[PBEsol] As2 B1 Ga1 (R-3m): lowest zone-center optical phonon frequency (negative if imaginary) = 58.96 cm-1
[MEAM (force field)] omega-phase titanium, (0001) in-plane biaxial strain of -1%: volume per atom = 17 Å^3/atom [lab value: unstrained Ti (P63/mmc): volume = 17.64 Å³/atom (diffraction)]
[PBEsol] löllingite (iron diarsenide): polycrystalline shear modulus in the Voigt-Reuss-Hill approximation = 122.8 GPa, Young's modulus (Voigt–Reuss–Hill average) = 293.4 GPa, Poisson's ratio (Voigt–Reuss–Hill average) = 0.194, aggregate compressional wave velocity V_P = 6.466 km s⁻¹, transverse sound velocity v_t of the polycrystalline aggregate = 3.983 km s⁻¹
[AM05] intermetallic TiMo3 (Cmmm): near-Fermi-level density of states (DOS, window half-width ≈ 0.2 eV) = 0.872 states/eV per atom, average Fermi velocity = 4.547 10⁵ m/s
[AM05] rock-salt CaSe (Fm-3m): average electron effective mass = 0.38 m_e
[PBEsol] MoGe (P-6m2): enthalpy of formation = -0.1 eV/atom
[EAM (force field)] hexagonal close-packed ruthenium, external pressure of 3 GPa: volume per atom = 13 Å^3/atom [lab value: Ru (P63/mmc) at ambient pressure: volume = 13.57 Å³/atom (diffraction)]
[PET-OMAD-S (machine-learned potential)] intermetallic CoRu3Al4 (Im-3m): bulk modulus B = 200 GPa